As measured, unstrained BaTiO3 (P4mm) has a volume of 12.81 Å³/atom (298 K, diffraction). With rigid-ion Morse (force field), we obtain for tetragonal BaTiO₃ (biaxial ε∥ = -0.5%, (001) plane) (remark: doubtful) an average volume per atom of 13 Å³ per atom.
Calculations on V3NiP2 [Pm] with PBE yield a net magnetization of 0.0 μB/atom.
Experiment gives TiSO5 (Pnma) a = 10.953, b = 5.152, c = 6.426 Å (298 K, diffraction, on the paper's own axes). Experiment gives TiSO5 (orthorhombic, Pmn21) a density of 2.96 g/cm³. Calculations on TiSO₅ [Pnma] with PBE yield a lattice parameter a of 11.21 Å, a cell parameter along the b axis of 5.310 Å, a c-axis length of 6.656 Å, a D_calc of 2.681 g/cm³, a mean nearest-neighbour distance of 1.571 Å and a shortest bond length from Ti to its first coordination sphere of 1.797 Å.
Calculations on IrIn2 [Fddd] (+0.8% biaxial strain in the (010) plane) with SevenNet-0 (machine-learned potential) yield an average volume per atom of 21 Å³ per atom.
Calculations on MgVPI [P4/mmm] with revPBE yield a highest spin magnetic moment among all atomic sites of 2.589 μ_B.
With r2SCAN+rVV10, we obtain for SbSeI [Pnma] (+2.4% biaxial strain in the (100) plane) a calculated smallest direct gap of 1.542 eV.
Calculations on CsPbBrCl₂ perovskite [P4/mmm] (+2.25% [001] uniaxial strain, lateral dimensions fixed) with PBEsol yield a hole conductivity effective mass (directional harmonic mean) of 0.175 m₀, a strain energy per atom of 2.718 meV/atom and a longitudinal stress in uniaxial tension (+) or compression (−) of 1.066 GPa.
In experiments on Cu2TlSe2 (I4/mmm), the formation enthalpy is -118.6 kJ/mol (298 K, EMF of cells with a Cu+ solid electrolyte). With PBEsol, we obtain for Cu2TlSe2 [I4/mmm] an enthalpy of formation of -0.2 eV atom⁻¹.
In experiments on InP (F-43m), the highest zone-centre phonon is 304 cm⁻¹ (at room temperature, by Raman scattering, on a single crystal). Calculations on wurtzite InP with r2SCAN (remark: without LO-TO splitting) yield a maximum zone-center phonon frequency (no LO-TO splitting) of 332 1/cm.
Calculations on LaPb2TaO6 [C2/m] with MACE-MPA-0 (machine-learned potential) (remark: without LO-TO splitting) yield a maximum zone-center phonon frequency (no LO-TO splitting) of 714 1/cm.
Calculations on Sn₄PbS₃Te₂ [R3m] with HSE03 yield a calculated smallest direct gap of 0.263 eV.
Experiment gives unstrained SnS (orthorhombic layered Pmcn, Pnma) a smallest direct gap of 1.29 eV (300 K, polarised photoluminescence). With HSE06@PBE, we obtain for SnS [Pnma] (biaxial ε∥ = +3%, (100) plane) a calculated smallest direct gap of 1.353 eV.
Calculations on 2H delafossite AuAlO₂ (biaxial ε∥ = +1%, (0001) plane) with PBEsol yield a strain energy per atom of 2.249 meV/atom and an average in-plane stress (tensile positive) of 3.557 GPa.
With PET-OMat-S+D3(BJ) (machine-learned potential), we obtain for MgGeSb₂ [Pna2₁] an enthalpy of formation of 0.0 eV atom⁻¹.
With PET-MAD-S 1.6 (machine-learned potential), we obtain for CsSnI₂Br perovskite [P4/mmm] ([100] axis strained uniaxially by +0.75%) (remark: without LO-TO splitting) a maximum zone-center phonon frequency (no LO-TO splitting) of 55 1/cm.
With MACE-MPA-0 (machine-learned potential), we obtain for ZrZnSi [P6̄2m] a VRH shear modulus G of 58.20 GPa, a VRH Young's modulus of 149.6 GPa, an elastic stiffness c11 of 167.6 GPa, an elastic stiffness c12 of 87.11 GPa, an elastic stiffness c13 of 82.89 GPa and an elastic stiffness c33 of 205.8 GPa.
With PBE, we obtain for K₄AgAuBi₂ [C2/m] (biaxial ε∥ = -0.5%, (100) plane) an average volume per atom of 36 Å³ per atom.
With rev-vdW-DF2, we obtain for ScB3N4 [Pm] an average volume per atom of 8 Å³ per atom.
Calculations on BaPbZr₂O₆ [Pmm2] (biaxial ε∥ = -3%, (010) plane) with PBE yield a maximum first-shell Ba–neighbour separation r_max of 3.152 Å and a relative change in the (010) interplanar spacing of 2.043 %.
In the lab, unstrained SiO2 (P42/mnm) shows an optical gap of 8.75 eV (single crystal, 290 K, optical absorption threshold). Calculations on rutile-type SiO₂ ([100] axis strained uniaxially by -1.5%) with GW (G₀W₀@PBE) yield a calculated smallest direct gap of 8.002 eV.
Calculations on Ta₂NbP₃ [Pmc2₁] with r2SCAN (remark: doubtful: it includes the strain energy of another functional's geometry) yield an enthalpy of formation of -0.5 eV atom⁻¹.
With PET-OMat-S (machine-learned potential), we obtain for NiRh₄Al₅ [P4/m] (remark: without LO-TO splitting) a maximum zone-center phonon frequency (no LO-TO splitting) of 369 1/cm.
Calculations on Hf₄Ta₃ [Imm2] (under 12 GPa pressure) with AM05 yield a calculated electronic band gap of 0.0 eV.
Calculations on LiMg₆InO₈ [P4/mmm] with MACE-MPA-0 (machine-learned potential) yield an incompressibility of 148 GPa.
With PBE, we obtain for GeScGaSe₄ [I4̄m2] a density of states within about 0.2 eV of the Fermi energy of 0.290 states/eV per atom.
Calculations on SnZnS₂ [P6̄m2] (under 1.5 GPa pressure) with HSE06@PBE yield a calculated smallest direct gap of 1.060 eV.
Calculations on ZrSi₂O₆ [C222] (biaxial ε∥ = +3%, (010) plane) with rigid-ion Morse (force field) yield an average volume per atom of 18 Å³ per atom.
Experimentally, unstrained ZrO2 (P21/c) has a band gap of 5.5 eV. Calculations on anatase-type ZrO₂ [I4₁/amd] (biaxial ε∥ = +2%, (001) plane) with BLYP yield a calculated electronic band gap of 3.6 eV.
With PET-OMAD-S+D3(BJ) (machine-learned potential), we obtain for ordered MgSe₀.₄Te₀.₆ [I4̄m2] (remark: without LO-TO splitting) a maximum zone-center phonon frequency (no LO-TO splitting) of 304 1/cm.
With PBEsol, we obtain for TlInAsBr [Fmmm] (biaxial ε∥ = -1%, (100) plane) an electronic DOS g(EF) of 0.255 states/eV per atom, a strain energy per atom of 0.969 meV/atom and an average in-plane stress (tensile positive) of -0.379 GPa.
Calculations on BiPd [P6₃/mmc] with PBEsol (remark: doubtful) yield an energy relative to the Cmc21 phase of 17.91 meV/atom.
With PBE, we obtain for MnB₂ [P6/mmm] (biaxial ε∥ = -1.2%, (112̄0) plane) (remark: not the ground state; without LO-TO splitting) a maximum zone-center phonon frequency (no LO-TO splitting) of 899 1/cm.